Benchmark for KSmF4 (Pnma)

### Volume
| source | value | notes |
|---|---|---|
| measured | 15.10 Å³/atom | diffraction |
| r2SCAN | 14.55 Å³/atom | calculated |
| r2SCAN0 | 14.4 Å³/atom | calculated |
| SevenNet-l3i5+D3(BJ) (machine-learned potential) | 14.81 Å³/atom | calculated |
| PBEsol | 14.46 Å³/atom | calculated |